monoclinic Mn₂BaN₂ (C2/c) by DFT (r2SCAN) -> largest atomic moment 3.31 μB, magnetisation 0.00 T, lead of parallel spins over the best other order -337 meV per magnetic atom
tetragonal CuNiMn₂ (I4/mmm) by DFT (r2SCAN) -> largest atomic moment 3.63 μB, magnetisation 0.00 T, size of the spin polarisation at Fermi level 0.00 %, lead of parallel spins over the best other order -14 meV per magnetic atom
orthorhombic CrWZr₂B₂N₂ (Amm2) by DFT (r2SCAN) -> largest atomic moment 0.83 μB, magnetisation 0.00 T, size of the spin polarisation at Fermi level 0.00 %, lead of parallel spins over the best other order -12 meV per magnetic atom
rhombohedral AlCu₂Fe₆ (R3̄) by DFT (r2SCAN) -> largest atomic moment 2.62 μB, magnetisation 1.63 T, size of the spin polarisation at Fermi level 52 %, lead of parallel spins over the best other order 58 meV per magnetic atom
cubic CdCu₂O₄ (Fd3̄m) by DFT (r2SCAN) -> largest atomic moment 1.01 μB, magnetisation 0.59 T, lead of parallel spins over the best other order 7 meV per magnetic atom
orthorhombic Fe₂KSe₃ (Cmcm) by r2SCAN+rVV10 -> largest atomic moment 3.17 μB, magnetisation 0.00 T, lead of parallel spins over the best other order -485 meV per magnetic atom; vs observed: ordered moment 2.1 μB (for Fe, give or take 0.1, at 5 K, by neutron diffraction, on a polycrystal)
tetragonal Fe₃Ge (I4/mmm) by r2SCAN+rVV10 -> largest atomic moment 2.68 μB, magnetisation 1.83 T, size of the spin polarisation at Fermi level 41 %, lead of parallel spins over the best other order 123 meV per magnetic atom; vs observed: Fe3Ge (Ni3Sn type, P63/mmc): saturation moment per atom 1.43 μB; Fe3Ge (Pm-3m): ordered moment 2.2 μB (for Fe, by magnetisation measurements)
orthorhombic Mn₆CN₂ (Pnnm) by r2SCAN+rVV10 -> largest atomic moment 2.91 μB, magnetisation 0.00 T, size of the spin polarisation at Fermi level 0.00 %, lead of parallel spins over the best other order -53 meV per magnetic atom
CaYTi2O6 (Pc) by r2SCAN+U -> largest atomic moment 0.61 μB, magnetisation 0.10 T, lead of parallel spins over the best other order 3 meV per magnetic atom
orthorhombic RuCrO₄ (Cmmm) by r2SCANh -> largest atomic moment 2.17 μB, magnetisation 0.00 T, lead of parallel spins over the best other order -170 meV per magnetic atom
Ca3MoO5 (C2/c) by DFT (r2SCAN) -> largest atomic moment 0.99 μB, magnetisation 0.00 T, lead of parallel spins over the best other order -4 meV per magnetic atom
monoclinic MnZn₃PrN₄ (Pm) by DFT (r2SCAN) (remark: 4f moments left out; the magnetic order is undecided) -> largest atomic moment 3.64 μB, magnetisation 0.18 T, size of the spin polarisation at Fermi level 6 %
monoclinic OsInO₄ (P2/c) by DFT (r2SCAN) -> largest atomic moment 1.21 μB, magnetisation 0.00 T, lead of parallel spins over the best other order -102 meV per magnetic atom
monoclinic CrPdSe₃ (P2/m) by r2SCAN+rVV10 -> largest atomic moment 2.97 μB, magnetisation 0.34 T, size of the spin polarisation at Fermi level 71 %, lead of parallel spins over the best other order 5 meV per magnetic atom
trigonal AuNi₂ (P3̄) by DFT (r2SCAN) (remark: the magnetic order is undecided) -> largest atomic moment 0.89 μB, magnetisation 0.44 T, size of the spin polarisation at Fermi level 54 %, lead of parallel spins over the best other order 0.0 meV per magnetic atom
Cu2ZrTiO6 (C2/c) by DFT (r2SCAN) -> largest atomic moment 0.66 μB, magnetisation 0.00 T, lead of parallel spins over the best other order -7.7 meV per magnetic atom
cubic antiperovskite AgMn₃N by DFT (r2SCAN) -> largest atomic moment 3.30 μB, magnetisation 1.96 T, size of the spin polarisation at Fermi level 19 %, lead of parallel spins over the best other order 12 meV per magnetic atom; vs observed: ordered moment 3.1 μB (powder, for Mn, 4.2 K, neutron diffraction)
tetragonal GaFeCu₂Te₄ (I4̄2m) by r2SCAN+rVV10 -> largest atomic moment 3.46 μB, magnetisation 0.00 T, lead of parallel spins over the best other order -30 meV per magnetic atom
LaNbSn2 (Cmcm) by DFT (r2SCAN) -> largest atomic moment 0.13 μB, magnetisation 0.02 T, size of the spin polarisation at Fermi level 7 %
trigonal CoCr₂VAs₃ (P3̄m1) by r2SCAN+rVV10 -> largest atomic moment 3.14 μB, magnetisation 0.07 T, size of the spin polarisation at Fermi level 33 %, lead of parallel spins over the best other order -129 meV per magnetic atom
tetragonal Ru₃Fe₃La₂CaGe₆ (I4̄m2) by DFT (r2SCAN) -> largest atomic moment 2.80 μB, magnetisation 0.00 T, size of the spin polarisation at Fermi level 0.00 %, lead of parallel spins over the best other order -67 meV per magnetic atom
tetragonal PtMn₅As₂ (P4/nmm) by r2SCAN+rVV10 -> largest atomic moment 4.00 μB, magnetisation 0.07 T, size of the spin polarisation at Fermi level 5 %, lead of parallel spins over the best other order -169 meV per magnetic atom
Ca2FeMoO6 (P-1) by r2SCAN+U -> largest atomic moment 3.92 μB, magnetisation 0.40 T, lead of parallel spins over the best other order -68 meV per magnetic atom; vs observed: Ca2FeMoO6 (P21/c): ordered moment 4 μB (for Fe, neutron diffraction), net moment 0.36 μB/atom (give or take 0.1, with Fe on 4% of the Mo sites, at 5 K, by SQUID magnetometry, on a polycrystal)
tetragonal FeMnBiSrO₅ (P4/nmm) by DFT (r2SCAN) -> largest atomic moment 3.63 μB, magnetisation 0.00 T, lead of parallel spins over the best other order -308.6 meV per magnetic atom